DFT results

Within mBEEF, RbBiSeTe [R3m] is found to have a conduction-band effective mass of 0.19 m_e. Within PBEsol, ordered Cd0.5Mg0.5S [Pmn21] (+1.2% uniaxial strain along [001]) is found to have an ε(0) of 8.0. SnSi2Ge2 [Cm] (at 1 GPa) was studied in PBEsol (remark: without LO-TO splitting), where its maximum zone-center phonon frequency (no LO-TO splitting) equals 401 cm^-1. AlIn2B2As5 [Cm] was studied in PET-MAD-S 1.6 (machine-learned potential), where its longitudinal wave speed cL in a polycrystal equals 5.178 km/s, its speed of sound (shear waves, polycrystal) equals 2.993 km/s and its Debye temperature from elastic wave velocities equals 361.1 K. CuAl2-type iron hemiboride (at 4 GPa) was studied in r2SCAN, where its net spin moment equals 1.53 Bohr magnetons per atom. Experiment gives Fe2B (I4/mcm) at ambient pressure a saturation moment per atom of 1.27 μB (0 K, absolute saturation). Within PBEsol, ordered Ta1.5Nb1.5Ir [Pmm2] is found to have a V/N of 16.7 Å^3/atom. LiVOsSi [F-43m] was studied in PBE0, where its calculated minimum direct band gap equals 2.267 eV. NaSrScF6 [P312] was studied in r2SCAN (remark: doubtful), where its conduction-band effective mass equals 1.75 m_e. B3As2Sb [Imm2] (+1.5% uniaxial strain along [010]) was studied in LDA, where its E(ε) − E(0) equals 2.762 meV atom⁻¹ and its uniaxial stress (+ tensile, − compressive) equals 4.003 GPa. Within PET-OMat-S (machine-learned potential), SrZn2AlSi [I4mm] is found to have an isotropic shear modulus μ (Hill approximation) of 40.42 GPa, a VRH Young's modulus of 97.06 GPa, a second-order elastic constant C11 of 102.1 GPa, a second-order elastic constant C12 of 18.95 GPa, a second-order elastic constant C13 of 33.95 GPa and a second-order elastic constant C33 of 111.3 GPa. Within HSE06, ScPd4CuGa2 [P4/mmm] is found to have an E_f of -0.82 eV/atom. Ba4RhAsBrCl [P2/m] (+1% uniaxial strain along [010]) was studied in PBEsol (remark: doubtful), where its ε(0) equals 22.7. ordered In0.6Ga0.4P0.2As0.8 [Imm2] was studied in optPBE-vdW, where its V/N equals 26.9 Å^3/atom. Li2TlAsI6 [R-3] (+2% uniaxial strain along [0001], other dimensions held) was studied in r2SCAN+SOC, where its calculated minimum direct band gap equals 1.843 eV. Within HSE06, NbN [Cm] (on the lattice of WN) is found to have a calculated E_gap of 0.00 eV. As measured, unstrained NbN (δ, cubic, Fm-3m) has a band gap of 0 eV (a metal, no gap). Within PET-OMat-S (machine-learned potential), MgZrRhCu [F-43m] is found to have a longitudinal wave speed cL in a polycrystal of 4.839 km/s, a speed of sound (shear waves, polycrystal) of 2.246 km/s and a Debye temperature from elastic wave velocities of 295.8 K. Within GW (G0W0@r2SCAN), ordered Sb2Se2Te0.5S0.5 [P2/m] is found to have a calculated E_gap of 0.36 eV. Within evGW0@r2SCAN, wurtzite beryllium telluride (+0.75% biaxial strain in the (11-20) plane) is found to have a calculated E_gap of 3.32 eV. Measurements on unstrained BeTe (F-43m) find a band gap of 2.8 eV (indirect). Within HSE06, ordered Ga0.75Al0.25N [I-42m] (+1.2% biaxial strain in the (001) plane) is found to have a calculated minimum direct band gap of 3.505 eV. Experiment gives Ga0.75Al0.25N (alloy, P63mc) a band gap of 3.95 eV (film, 106 nm, 300 K, spectroscopic ellipsometry). ordered CuNiAs0.5P0.5 [P4mm] was studied in PBEsol, where its E_f equals -0.22 eV/atom. Within r2SCAN, Ag4SiGeS6 [Cm] is found to have a V/N of 21.7 Å^3/atom. Within r2SCAN, NaIn2GaI4 [P2/m] (+0.75% uniaxial strain along [001]) is found to have a longest center-to-vertex distance in the In coordination polyhedron of 3.506 Å and an average transverse strain of -0.292 %. InB3SbAs3 [Pm] was studied in r2SCAN (remark: without LO-TO splitting), where its maximum zone-center phonon frequency (no LO-TO splitting) equals 659 cm^-1. Within PET-OMAD-S (machine-learned potential), ordered Ga0.5Al0.5P0.75Sb0.25 [C2] (on the lattice of Ga2Al2As3Sb) is found to have a lowest optical phonon frequency at Γ (imaginary shown as negative) of 94.90 cm^-1. Nb4PdAg [Cmmm] was studied in r2SCAN, where its lowest optical phonon frequency at Γ (imaginary shown as negative) equals 80.54 cm^-1. CaAuLi [Imm2] (at 3 GPa) was studied in PET-OMat-S (machine-learned potential), where its lowest optical phonon frequency at Γ (imaginary shown as negative) equals 56.45 cm^-1. NbPt [P4/mmm] was studied in PET-OMat-S (machine-learned potential), where its E_f equals -0.64 eV/atom. Within PBEsol, CuAgB2S2Se2 [C2] (-1.6% biaxial strain in the (010) plane) is found to have an E(ε) − E(0) of 3.251 meV atom⁻¹ and an average in-plane normal stress (+ tensile, − compressive) of -2.074 GPa. Within PBEsol, Li2MgSnSe4 [P2/m] is found to have a V/N of 20.4 Å^3/atom. PbSe2 [I4/mcm] was studied in PET-OMAD-S (machine-learned potential), where its lowest optical phonon frequency at Γ (imaginary shown as negative) equals -52.89 cm^-1. LaYO4 [P1] (+4.5% biaxial strain in the (010) plane, other dimensions held) was studied in r2SCAN+rVV10, where its E(ε) − E(0) equals 40.81 meV atom⁻¹ and its average in-plane normal stress (+ tensile, − compressive) equals 9.268 GPa. PdInSb [P3m1] was studied in MS2 (remark: doubtful: it includes the strain energy of another functional's geometry), where its E_f equals -0.27 eV/atom.